First-principles data

* Y3RhIn2Al3 [P-62m], (10-10) surface, 12.3 Å film: r2SCAN+SOC workfunction 3.5 eV
* Ti8FeCo7 [Fd-3m], far pair: r2SCAN+rVV10 D(E) averaged from about 0.4 eV below to about 0.4 eV above E<sub>F</sub> 0.572 states/eV per atom, spin polarisation in the vicinity of the Fermi level 61.17 %, net spin magnetic moment per cell 12.4 μB, largest local spin magnetic moment μ<sub>spin</sub> 1.435 μB
* BaInSb [No. 62], (100) surface plane, d<sub>slab</sub> = 8.2 Å: mBEEF (remark: doubtful: it includes the strain energy of another functional's geometry) surface energy γ 0.7 J/m²
* BaSrMn2F12 [R-3m]: DFT-LDA (remark: doubtful) harmonic average of the effective mass of holes over crystal directions 5.757 m_e
* Zr<sub>2</sub>TiPdNi<sub>3</sub>P<sub>4</sub> [No. 6]: r2SCAN meta-GGA mean bond length at the Zr site for 11-fold coordination 2.770 angstrom, mean bond length at the Ti site for 11-fold coordination 2.743 angstrom
* cubic perovskite SrFeO3 [Pm-3m], Sb substituting for Fe, 1 in 7: HSE06 hybrid DFT D(E) averaged from about 0.4 eV below to about 0.4 eV above E<sub>F</sub> 0.068 states/eV per atom, spin polarisation in the vicinity of the Fermi level 99.76 %, net spin magnetic moment per cell 25 μB, largest local spin magnetic moment μ<sub>spin</sub> 3.722 μB
* Cs<sub>2</sub>PbCl<sub>6</sub> [No. 164]: SevenNet-l3i5 (machine-learned potential) (remark: doubtful: it relaxed to a cell whose proportions differ from the given one's by over 8%) average volume per atom 38 Å3/atom; vs experiment: Cs2PbCl6 (Fm-3m): volume 31.39 Å³/atom (diffraction)
* Ag<sub>2</sub>HgGeSe<sub>2</sub>Te<sub>2</sub> [No. 42], (110) surface plane, d<sub>slab</sub> = 9.2 Å: HSE06 hybrid DFT (remark: doubtful: it includes the strain energy of another functional's geometry) surface energy γ 0.2 J/m²
* Y<sub>6</sub>PSe<sub>3</sub>S<sub>2</sub> [No. 12]: HSE06 hybrid DFT (remark: doubtful: it includes the strain energy of another functional's geometry) formation energy per atom -2.1 eV/atom
* AlAsO<sub>4</sub> [No. 65], (100) surface plane, d<sub>slab</sub> = 9.0 Å: DFT (PBEsol) calculated electronic band gap 0.0 eV
* Au<sub>2</sub>InSn, film, in (100) orientation,, ~8 Å slab cut parallel to {11-20} of the hexagonal parent structure, with Ag occupying the outermost In sites: HSE06 hybrid DFT workfunction 4.5 eV
* La<sub>4</sub>Ge<sub>2</sub>As [No. 122]: HSE06 hybrid DFT D(E) averaged from about 0.4 eV below to about 0.4 eV above E<sub>F</sub> 0.633 states/eV per atom
* Co<sub>5</sub>Al<sub>5</sub>Ga [No. 44]: OFR2 (remark: doubtful: it includes the strain energy of another functional's geometry) ΔH<sub>mix</sub> relative to Co<sub>5</sub>Ga<sub>6</sub> (Immm) and Co<sub>5</sub>Al<sub>6</sub> (Immm) -8.375 meV per atom
* UPtAl [P-62m], (10-10) surface, 17.8 Å film: DFT (PBEsol) calculated electronic band gap 0.0 eV; vs experiment: bulk UPtAl (P-62m): band gap 0 eV (a metal, no gap)
* Ag<sub>4</sub>Cu [No. 123]: vdW-DF3-opt1 (remark: doubtful: it includes the strain energy of another functional's geometry) formation energy per atom 0.0 eV/atom
* Sc3Cu2Zn [P-3m1], neutral O interstitial, 36-atom cell: HSE06 hybrid DFT D(E) averaged from about 0.4 eV below to about 0.4 eV above E<sub>F</sub> 0.525 states/eV per atom